Computed values

formula  space group  observed  theory  bulk modulus [GPa]
AlIrMo<sub>4</sub>Nb<sub>2</sub>  Pm, monoclinic  -  PET-OMAD-S (machine-learned potential)  223
AuGaS2  Cc  -  PET-OMAD-S (machine-learned potential)  32
MgCu2SiTe4  I-42m  -  PBEsol  54
Mo<sub>3</sub>TiSe<sub>2</sub>Te<sub>6</sub>  P3m1, trigonal  -  rVV10  40
TeSe5  C2  -  LDA  40
NbTaAgLiO<sub>6</sub>  R3, rhombohedral  -  PBEsol  131
MgK<sub>2</sub>GeTe<sub>4</sub>  I-42m, tetragonal  -  PET-OMAD-S (machine-learned potential)  19
CaHe<sub>2</sub>TiF<sub>6</sub>  Fm-3m, cubic  -  PET-MAD-S 1.6 (machine-learned potential)  56
MgLaNi2P2  P-3m1  -  MACE-MPA-0 (machine-learned potential)  91
ordered Ca<sub>3</sub>Mg<sub>0.5</sub>Cd<sub>1.5</sub>In<sub>0.5</sub>Ga<sub>0.5</sub>  I4mm, tetragonal  -  PBEsol  35
LiPt<sub>2</sub>Ru  P4/mmm, tetragonal  -  PBEsol  139
PtPd<sub>4</sub>La  Cmmm, orthorhombic  -  PBEsol  160
Pb<sub>2</sub>RuMgO<sub>6</sub>  C2/m, monoclinic  -  PBEsol  136
InSc<sub>4</sub>YN<sub>6</sub>  Pmmm, orthorhombic  -  PBEsol  197
Al<sub>3</sub>PdAg<sub>2</sub>Zr<sub>3</sub>  P-62m, hexagonal  -  SevenNet-l3i5 (machine-learned potential)  116
NbCuRhAl  P4mm  -  PET-MAD-S 1.6 (machine-learned potential)  167
NiPtHfSi<sub>2</sub>  I-4m2, tetragonal  -  GAM  213
Zr3W2  I4/mmm  -  HSE06  111
Cd<sub>7</sub>Se<sub>5</sub>Te<sub>2</sub>  R-3m, rhombohedral  -  PET-MAD-S 1.6 (machine-learned potential)  59
calcium oxide (CaO)  P6<sub>3</sub>/mmc, hexagonal  CaO (Fm-3m): bulk modulus 113 GPa  r2SCAN  113
Si<sub>2</sub>TiS<sub>3</sub>Se<sub>3</sub>  P3m1, trigonal  -  rVV10  41
RuMg<sub>3</sub>  P6<sub>3</sub>/mmc, hexagonal  -  PBEsol  77
Ga<sub>5</sub>BP<sub>6</sub>  Pmm2, orthorhombic  -  PET-OMAD-S+D3(BJ) (machine-learned potential)  93
AlLiCs<sub>2</sub>Cl<sub>6</sub>  P-3m1, trigonal  -  PBEsol  14
Sc<sub>2</sub>LaH<sub>3</sub>At<sub>6</sub>  Cm, monoclinic  -  PET-MAD-S 1.6+D3(BJ) (machine-learned potential)  30
GeSi3O8  P2/m  -  r2SCAN  296
Co<sub>4</sub>Lu<sub>3</sub>LaSi<sub>4</sub>  I4mm, tetragonal  -  PBEsol  91
Nb<sub>4</sub>TaTiN<sub>6</sub>  P-6m2, hexagonal  -  PET-MAD-S 1.6 (machine-learned potential)  246
Zn<sub>2</sub>PtSrSi  I4mm, tetragonal  -  PBEsol  87
YPdAu4  R3m  -  PET-MAD-S 1.6 (machine-learned potential)  132
ZrNbNiSi3  Amm2  -  PET-OMat-S (machine-learned potential)  136
AuY<sub>2</sub>Mg  P4/mmm, tetragonal  -  MACE-MPA-0 (machine-learned potential)  53